At the GGA-PBEsol level, Na2PbCdCl6 in #146 shows a stiffness matrix element C13 of 22.13 GPa, a stiffness matrix element C33 of 37.15 GPa, a stiffness matrix element C44 of 11.60 GPa, a ν (Hill average) of 0.348, a speed of sound (longitudinal, polycrystalline) of 3.310 km s⁻¹ and an aggregate shear-wave velocity VS of 1.598 km s⁻¹. According to HSE, CsPdBr3 in C2/m has a calculated direct band gap of 2.599 eV. At the PET-OMAD-S (machine-learned potential) level, RhPtIrAl3 in P4mm shows a mean atomic volume of 13.6 A^3/atom. According to DFT-LDA, PdCuO2 in R-3m has an average DOS within approximately ±0.2 eV of the Fermi level of 0.783 states/eV per atom, a mean carrier speed at the Fermi energy of 3.074 10⁵ m/s, a G_VRH of 53.91 GPa, an isotropic Young's modulus in the Voigt–Reuss–Hill (VRH) scheme of 148.4 GPa, a stiffness matrix element C11 of 224.1 GPa and a stiffness matrix element C12 of 138.0 GPa. According to r²SCAN, RuAuSn4 in #123 has a ΔHf of -0.10 eV atom⁻¹. At the r²SCAN+rVV10 level, bulk Janus 3R-MoSSe (at 2 GPa) shows a calculated band gap of 0.77 eV. In the lab, MoSSe (P3m1) shows an optical gap of 1.78 eV (film, 1 layer, 0 K, photoluminescence of the neutral exciton). At the SevenNet-0 (machine-learned potential) level, BaPtSn2Si in I4mm shows a G_VRH of 16.93 GPa, an isotropic Young's modulus in the Voigt–Reuss–Hill (VRH) scheme of 47.25 GPa, a stiffness matrix element C11 of 85.74 GPa, a stiffness matrix element C12 of 67.02 GPa, a stiffness matrix element C13 of 66.24 GPa and a stiffness matrix element C33 of 113.6 GPa. At the r²SCAN level, stannite Cu2HgGeS4 in I-42m (remark: without LO-TO splitting) shows an ω_max(Γ) of 373 cm^-1. According to GGA-PBEsol, In3AlAs4 in #115 has a ΔHf of -0.24 eV atom⁻¹. According to SCAN+rVV10, Mg2HfO4 in C2/m (remark: doubtful: it includes the strain energy of another functional's geometry) has a ΔHf of -3.37 eV atom⁻¹. At the r²SCAN level, ZnO in P42/mnm (remark: without LO-TO splitting) shows an ω_max(Γ) of 589 cm^-1. As measured, ZnO (P63mc) has a highest zone-centre phonon of 552 cm⁻¹ (the silent B1 mode, at 10 K, by inelastic neutron scattering, on a single crystal). At the WC level, BeO in #176 shows a calculated band gap of 6.47 eV. In the lab, BeO (wurtzite, P63mc) shows a band gap of 10.6 eV. According to PET-OMat-S (machine-learned potential), AgSr2Br5 in C2/c has a K0 of 26 GPa. According to GGA-PBEsol, FeNiSi2 in #123 (remark: without LO-TO splitting) has an ω_max(Γ) of 358 cm^-1. According to DFT-LDA, PbCdSn2Te4 in #10 (-2.4% uniaxial deformation along [001]) has a mean atomic volume of 29.8 A^3/atom. According to r²SCAN, CsNaSe in #187 has a mean atomic volume of 36.1 A^3/atom. As measured, CsNaSe (P4/nmm) has a volume of 33.56 Å³/atom (diffraction). According to PBEsol+D3(BJ), AlBP2 in #156 (-1% uniaxial deformation along [11-20]) has a mean atomic volume of 15.3 A^3/atom. According to GGA-PBEsol, HfZr2SiC4 in #156 ((11-20) biaxial strain, ε = +1.5%) has an E_strain of 5.495 meV/atom and an average of the two in-plane principal stresses (tension taken as positive) of 4.078 GPa. According to DFT-LDA, Ag4C2S5O in #1 (remark: doubtful: it includes the strain energy of another functional's geometry) has a mixing enthalpy with respect to P21/m Ag2CO3 and P21/m Ag2CS3 of 5.734 meV/atom. According to r²SCAN, VMo2CrO6 in R3 (at 8 GPa) has an average DOS within approximately ±0.2 eV of the Fermi level of 0.422 states/eV per atom. At the BLYP level, BaSrF2 in #166 ((0001) biaxial strain, ε = +3%) shows an average DOS within approximately ±0.2 eV of the Fermi level of 0.228 states/eV per atom, a mean carrier speed at the Fermi energy of 2.988 10⁵ m/s, an E_strain of 10.05 meV/atom and an average of the two in-plane principal stresses (tension taken as positive) of 1.822 GPa. At the r²SCAN level, SrZrPt2Zn2 in #164 shows a 300 K lattice-scattering resistivity in the basal plane of 27.62 μΩ·cm, a phonon contribution to the c-axis resistivity at 300 K of 125.3 μΩ·cm, an electron-phonon interaction constant lambda of 0.708 and an average distance an electron travels between collisions at 300 K of 3.821 nm. At the HISS level, HfZr2Ru3Fe3Si3 in #44 shows a K0 of 240 GPa. According to PET-MAD-S 1.6 (machine-learned potential), TiMoCSi in #25 (remark: without LO-TO splitting) has an ω_max(Γ) of 747 cm^-1. At the B3LYP+SOC level, HgZn3S4 in #215 (remark: without LO-TO splitting) shows an ω_max(Γ) of 307 cm^-1. At the GGA-PBEsol level, Rb4CdP2 in R-3m shows a frequency of the lowest Γ-point optical mode (negative values denote imaginary frequencies) of 38.68 cm^-1. According to PET-MAD-S 1.6 (machine-learned potential), In2GaAsPSb in Cm (+1.12% shear strain between [100] and [010]) has a frequency of the lowest Γ-point optical mode (negative values denote imaginary frequencies) of 54.20 cm^-1. At the GGA-PBEsol level, Au4Ca4Bi3Sb in #215 shows a speed of sound (longitudinal, polycrystalline) of 3.338 km s⁻¹, an aggregate shear-wave velocity VS of 1.800 km s⁻¹ and a θD from the mean sound velocity of 201.1 K. At the r²SCAN level, HfTi2V6Mn3 in #71 (under biaxial strain of -3.6% in the (001) plane, other dimensions fixed) shows a frequency of the lowest Γ-point optical mode (negative values denote imaginary frequencies) of 145.1 cm^-1. At the OFR2 level, HfTiMo2 in P4/mmm shows an average DOS within approximately ±0.2 eV of the Fermi level of 1.655 states/eV per atom and a mean carrier speed at the Fermi energy of 3.756 10⁵ m/s. According to HSE06+D3(BJ), In6TeS5 in #8 has a ΔHf of -0.64 eV atom⁻¹. At the GFN1-xTB (tight binding) level, Ga3BP4 in #160 (-1% uniaxial deformation along [0001]) shows a mean atomic volume of 19.9 A^3/atom.